Computed values

* TaTiSi2 (space group P-6m2, No. 187): DFT-PBEsol a 2.907 Å, cell parameter along the c axis 8.265 Å, D_calc 7.822 g/cc, ⟨d_NN⟩ 2.648 Å, min. Ta–1NN distance 2.691 Å, longest center-to-vertex distance in the Ta coordination polyhedron 2.907 Å
* simple cubic Si, +2% biaxial strain in (111), no Poisson relaxation: r2SCAN+D3(BJ) DOS near E_F (about ±0.2 eV) 0.415 states/eV per atom, avg. Fermi velocity v_F 13.35 10⁵ m/s, strain energy 9.321 meV/atom, mean in-plane stress σ_∥ (positive = tensile) 4.571 GPa
* NbFeBa2O6 (space group P4/mmm, No. 123), ε_biax = -1% in the (110) plane: AM05 (remark: not the ground state) mean atomic volume 13.0 A^3/atom
* ordered Sc0.8In0.2N (space group C2/m, No. 12), +2% strain applied along the [100] axis: DFT-PBEsol computed band gap E_g 0.64 eV
* MgZn6O7 (space group C2/m), -2.4% uniaxial strain along [010]: DFT-PBE computed minimum vertical band gap 1.198 eV
* Mg3Al4 (space group C2/m), +1% biaxial strain in the (001) plane: EAM (force field) (remark: doubtful: it relaxed to a cell whose proportions differ from the given one's by over 8%) mean atomic volume 19.3 A^3/atom
* Al2NiTa (space group I-4m2, No. 119): PET-MAD-S 1.6 (machine-learned potential) mean atomic volume 14.4 A^3/atom
* ordered In0.25Al0.75As (space group P-43m, No. 215), +2.25% strain applied along the [001] axis: RPBE hole effective mass (harmonic mean over directions) 0.187 m_0
* TaTiC2 (space group R-3m, No. 166): DFT-PBEsol E_f -0.85 eV per atom
* IrMo3O8 (space group R-3, No. 148), ε_biax = -0.8% in the (0001) plane: hybrid DFT (HSE06) computed band gap E_g 0.00 eV
* Al2CuIrRu2 (space group P4/mmm, No. 123): DFT-PBE E_f -0.37 eV per atom
* HfGe2SiO8 (space group P3, No. 143), ε_biax = +2.4% in the (0001) plane: DFT-PBE strain energy 2.264 meV/atom, mean in-plane stress σ_∥ (positive = tensile) 0.961 GPa
* Ni3PtSiGe3 (space group Pm, No. 6): PET-OMat-S (machine-learned potential) E_f -0.37 eV per atom
* CrTiC2 (space group R-3m, No. 166), ε_biax = +0.8% in the (0001) plane: DFT-PBE DOS near E_F (about ±0.2 eV) 0.533 states/eV per atom, avg. Fermi velocity v_F 2.688 10⁵ m/s
* Mn4AgO8 (space group R-3m, No. 166): DFT-PBEsol (remark: doubtful) DOS near E_F (about ±0.4 eV) 0.327 states/eV per atom, spin polarization around the Fermi energy -96.24 %
* KYGa2Sb2 (space group Pmm2), at 3 GPa: DFT-PBE mean atomic volume 26.7 A^3/atom
* NiPtCoSi6 (space group P3m1, No. 156): MACE-MPA-0 (machine-learned potential) lowest zone-center optical phonon frequency (negative if imaginary) 43.79 1/cm
* zinc-blende InP (space group F-43m), -3% uniaxial strain along [110], other dimensions held: hybrid DFT (HSE06) computed minimum vertical band gap 1.258 eV [experiment: unstrained InP (sphalerite, F-43m): band gap = 1.35 eV (at Γ)]
* chalcopyrite GaCuSe2 (space group I-42d, No. 122): PET-OMAD-S+D3(BJ) (machine-learned potential) mean atomic volume 20.8 A^3/atom [experiment: volume = 21.76 Å³/atom (293 K, diffraction)]
* ordered In0.5Ga0.5Te0.5Se0.5 (space group Ima2, No. 46), +2% strain applied along the [100] axis: DFT-PBEsol mean atomic volume 26.8 A^3/atom
* AlCoRuNb (space group P4mm, No. 99), -2.4% biaxial strain in (001), no Poisson relaxation: DFT-PBE DOS near E_F (about ±0.2 eV) 0.767 states/eV per atom, avg. Fermi velocity v_F 2.856 10⁵ m/s
* AlCu2Ni (space group Cmmm, No. 65), ε_biax = +1.5% in the (010) plane: EAM (force field) (remark: doubtful: it relaxed to a cell whose proportions differ from the given one's by over 8%) strain energy 0.844 meV/atom, mean in-plane stress σ_∥ (positive = tensile) 0.649 GPa
* MgO (space group P4_2/mnm, No. 136), +2% strain applied along the [001] axis: PBE0@PBE computed minimum vertical band gap 5.762 eV [experiment: unstrained MgO (rock-salt, Fm-3m): band gap = 7.8 eV (approximate)]
* VW2Ti3N6 (space group Amm2, No. 38): WC DOS near E_F (about ±0.4 eV) 0.418 states/eV per atom